Calculated properties

Formula	Space group	Case	Theory	Remark	Result	expt.
TiLaAs2	P3	-	r2SCAN+rVV10	-	ρ 5.79 g cm⁻³; energy above the lowest-energy combination of other phases 114 meV per atom; E_coh per atom 5.16 eV atom⁻¹; electronic DOS g(E_F) 0.41 per eV per atom	-
NaFe3Pt2O9	P63/mcm	-	r2SCAN+U, by a search for non-collinear orders	-	net magnetic moment (non-collinear calculation) 0.00 μB per formula unit	-
Na4CaTeI4	I4/mmm	-	r²SCAN	-	formation energy per atom -1.6 eV atom⁻¹	-
LaKSi	P-1	-	r²SCAN	-	ρ 2.76 g cm⁻³; energy above the lowest-energy combination of other phases 42 meV per atom; E_coh per atom 3.65 eV atom⁻¹; electronic DOS g(E_F) 0.54 per eV per atom	-
Ga3LaO6	C2/c	-	r²SCAN	-	calculated minimum direct band gap 4.14 eV	-
NiY3O6	Pbam	-	r2SCAN+U	-	calculated bandgap energy 1.5 eV	-
AlSmSF4	Amm2	-	r2SCAN+rVV10	4f moments left out; the magnetic order is undecided	largest site-resolved magnetic moment 0.15 Bohr magnetons; saturation magnetization 0.00 T; absolute spin polarisation at the Fermi level 23 %; energy of the lowest non-ferromagnetic order relative to the ferromagnetic state 3 meV per magnetic atom	-
Tc2Bi2O7	I-42d	-	r²SCAN	-	formation energy per atom -1.5 eV atom⁻¹	-
CuIr2O5	Pc	-	r²SCAN	-	largest site-resolved magnetic moment 0.56 Bohr magnetons; saturation magnetization 0.01 T; absolute spin polarisation at the Fermi level 1 %; energy of the lowest non-ferromagnetic order relative to the ferromagnetic state -56 meV per magnetic atom	-
SbBSeS3	Pbca	-	r2SCAN+rVV10	-	calculated bandgap energy 1.6 eV	-
PdS2	C2/m	no spin	r2SCAN+rVV10	-	ρ 5.12 g cm⁻³; E_coh per atom 3.83 eV atom⁻¹; electronic DOS g(E_F) 0.01 per eV per atom	PdS2 (orthorhombic, Pbca): density = 4.71 g/cm³
TaPtCu	Imm2	-	r²SCAN	-	calculated bandgap energy 0.0 eV	-
ScTiVN3	P3m1	-	r²SCAN	-	ρ 5.20 g cm⁻³; energy above the lowest-energy combination of other phases 24 meV per atom; E_coh per atom 6.43 eV atom⁻¹; electronic DOS g(E_F) 0.10 per eV per atom	-
MoCoF5	I-4	-	r2SCAN+U	-	mean atomic volume 14 Å3/atom	-
ScYTe3	Fddd	-	r2SCAN+rVV10	-	calculated bandgap energy 0.4 eV	-
ErMnSi	P4/nmm	-	r²SCAN	4f moments left out	magnetic moment per atom 0.0 μ_B/atom	-
TiTaC	P3m1	-	the learned potential PET-MAD, at its own relaxed structure and not DFT's	-	equilibrium volume predicted by a machine-learned interatomic potential 13.45 Å3/atom; MLIP formation energy (MLIP-relaxed structures) -0.756 eV atom⁻¹; machine-learned force field energy above the hull of competing phases at MLFF-optimised geometries -22 meV per atom	-
Co3MnTa2	P6_3/mmc	double counting: fixed, bands: pbesol, kelvin: 600	PBEsol+DMFT at 600 K with a fixed double counting, paramagnetic	-	DMFT spectral gap in the paramagnetic state 0.0 eV; mass renormalisation factor within DMFT 1.64; DMFT Sommerfeld coefficient C_el/T per formula unit 43.0 mJ/(mol K²); local magnetic moment at long times in dynamical mean-field theory 1.16 Bohr magnetons; instantaneous on-site magnetic moment m_inst (DMFT) 2.31 Bohr magnetons	-
MoV2O5	C2/c	-	r2SCAN+U	-	modulus of elasticity in shear 83 GPa; Young's modulus (Y) 220 GPa	-
HfInAuF6	Fmmm	-	r²SCAN	-	magnetic moment per atom 0.0 μ_B/atom	-
SnBiYO6	Pna2_1	-	r2SCAN+rVV10	-	calculated minimum direct band gap 1.76 eV	-
Ta2Ni8Cu2Zn5Al3	P4/mmm	-	r²SCAN	-	formation energy per atom -0.3 eV atom⁻¹	-
CuCaO2	Cmmm	-	r2SCAN+U+rVV10	-	compression modulus 132 GPa	CuCaO2 (P4/mmm): bulk modulus = 96 GPa
CoMn3	Pm-3m	without spin polarization	r²SCAN	-	mean atomic volume 10 Å3/atom	-
In2PdSe4	I4/m	-	r2SCAN+rVV10	-	formation energy per atom -0.6 eV atom⁻¹	-
V2O3	C2/c	element: V	PBEsol+U+V (U and V by linear response)	-	largest atomic magnetic moment from PBEsol+U+V 1.50 Bohr magnetons	-
CuPt4Sb3	P1	-	r2SCAN+rVV10	-	calculated bandgap energy 0.0 eV	-
Ga2Cu2O5	P-1	-	r²SCAN	-	ρ 6.19 g cm⁻³; energy above the lowest-energy combination of other phases 49 meV per atom; E_coh per atom 4.53 eV atom⁻¹	-
Cs6Ba2CaI12	R-3	-	r²SCAN	-	mean atomic volume 52 Å3/atom	-
Fe6PbO10	F23	-	r2SCAN+U	-	calculated bandgap energy 2.5 eV	-
Ti6NiN7	P2_1/m	double counting: fixed, bands: pbesol, kelvin: 600	PBEsol+DMFT at 600 K with a fixed double counting, paramagnetic	-	DMFT spectral gap in the paramagnetic state 0.0 eV; mass renormalisation factor within DMFT 2.44; DMFT Sommerfeld coefficient C_el/T per formula unit 52.0 mJ/(mol K²); largest PM-state long-lived site magnetic moment along one axis calculated with DMFT 0.59 Bohr magnetons; largest unscreened (instantaneous) local moment along one axis within DMFT 1.45 Bohr magnetons	-
Ag2Zn3SiAs4	I41/a	-	r2SCAN+rVV10	-	calculated minimum direct band gap 0.31 eV	-